TiPtS2Se2 [P-3m1], external pressure of 4.5 GPa; HSE06+D3(BJ); electronic density of states near the Fermi level (within about 0.2 eV): 0.122 states/eV per atom
Ir4PdPt3 [I4/mmm]; PET-OMat-S (machine-learned potential); minimum optical phonon frequency ω_min at the Γ point (imaginary modes negative): 75.80 1/cm
Li3MoO3F3 [R3], (0001) biaxial strain, ε = -2%; DFT-PBEsol; minimum optical phonon frequency ω_min at the Γ point (imaginary modes negative): 160.2 1/cm; average high-frequency dielectric constant: 3.053; isotropically averaged refractive index n(λ → ∞): 1.747; n_e − n_o: -0.143
ScNb2Mn3 [P4/mmm]; DFT-PBEsol; minimum optical phonon frequency ω_min at the Γ point (imaginary modes negative): 84.07 1/cm
Sr2HgO2Br2 [C2/m]; DFT-HSE06; calculated lowest direct band-gap energy E_dir: 4.949 eV
IrSnTe4 [P-1]; DFT-r2SCAN; electronic density of states near the Fermi level (within about 0.4 eV): 0.427 states/eV per atom
In3Al2AsSb4 [R3m], (0001) biaxial strain, ε = -1%; DFT-r2SCAN; minimum optical phonon frequency ω_min at the Γ point (imaginary modes negative): 28.71 1/cm
KAlSiO4 [I-4], +2.4% biaxial strain in the (110) plane; DFT-r2SCAN; atomic volume: 16 Å^3/atom [experiment: unstrained KAlSiO4 (P63): volume 14.32 Å³/atom (diffraction)]